Simulation summary

Crystal	Space group	Case	Functional	Remark	Result	lab value
MgZn7O8	R3m	-1% biaxial strain in the (10-10) plane	DFT-LDA	-	conduction-band effective mass 0.14 m_0	-
ScCuSTe	Pmm2, no. 25	-	GGA-PBEsol	without LO-TO splitting	top zone-centre optical mode 400 1/cm	-
TiAl	Pnma	-	r2SCAN meta-GGA	-	formation energy -0.43 eV/atom	TiAl (P4/mmm): formation enthalpy -75 kJ/mol, or -0.39 eV/atom
SnGe	P6_3mc, no. 186	-	DFT-LDA	-	volume 27.7 Å³ per atom	-
SnGe2O6	C2, no. 5	C2 atomic arrangement with 33% mixed pairs	r2SCAN meta-GGA	-	formation energy -1.68 eV/atom	-
Li2SbNbO6	R-3, no. 148	-	PET-OMAD-S (machine-learned potential)	-	softest optical mode frequency at q = 0 (negative if unstable) 101.0 1/cm	-
MgGeN2 (magnesium germanium nitride)	P3m1, no. 156	[0001] axis strained by +3%, remaining dimensions unchanged	DFT-LDA	-	ΔE vs. the undeformed cell 9.414 meV atom⁻¹; uniaxial stress σ (positive in tension) 8.384 GPa	-
cubic potassium zinc fluoride	-	-	PET-OMat-S (machine-learned potential)	-	polycrystalline longitudinal sound velocity 5.470 km s⁻¹; speed of sound (shear waves, polycrystal) 2.919 km s⁻¹; Debye temperature (elastic) 401.9 K	longitudinal speed of sound 5.733 km/s (perovskite, 295 K, Hill average of measured single-crystal constants, ultrasonic pulse), transverse speed of sound 3.121 km/s (perovskite, 295 K, Hill average of measured single-crystal constants, ultrasonic pulse), Debye temperature 438 K (295 K, from elastic constants, VRH average of room-temperature elastic constants of Rousseau et al.)
Y3GeN3O2	Fmm2, no. 42	under biaxial strain of -0.75% in the (001) plane	GGA-PBEsol	-	harmonic average of the effective mass of holes over crystal directions 0.925 m_0; ΔE vs. the undeformed cell 1.566 meV atom⁻¹; mean in-plane stress σ_∥ (positive = tensile) -2.544 GPa	-
RuAl2	I4/mmm, no. 139	under biaxial strain of +1% in the (001) plane	optB88-vdW	without LO-TO splitting	top zone-centre optical mode 439 1/cm	-
YSc2GaN4	R3m, no. 160	-	GGA-PBE	-	bulk modulus 184 GPa	-
RbKAl2F8	Cmmm	-	DFT-LDA	-	conduction-band effective mass 0.52 m_0	-
Mn4N (tetramanganese nitride)	Pm-3m, no. 221	under biaxial strain of -1.2% in the (111) plane	GGA-PBEsol	-	density of states at the Fermi level 1.004 states/eV per atom; spin polarisation near the Fermi level 63.22 %; maximum site-projected spin moment 2.903 μB; ΔE vs. the undeformed cell 4.460 meV atom⁻¹; mean in-plane stress σ_∥ (positive = tensile) -6.235 GPa	unstrained Mn4N (Pm-3m): ordered moment 3.7 μB (for Mn, 300 K, corner Mn site, neutron diffraction)
RbK5Cl6	C2/m, no. 12	-	PBE+D3(BJ)	-	volume 31.6 Å³ per atom	-
TaSiCSn	Pmm2, no. 25	-	r2SCAN meta-GGA	-	formation energy 0.54 eV/atom	-
LaPd2Si2	I4/mmm, no. 139	under biaxial strain of +1.5% in the (001) plane	MS2	-	density of states within about 0.2 eV of the Fermi energy 0.482 states/eV per atom	-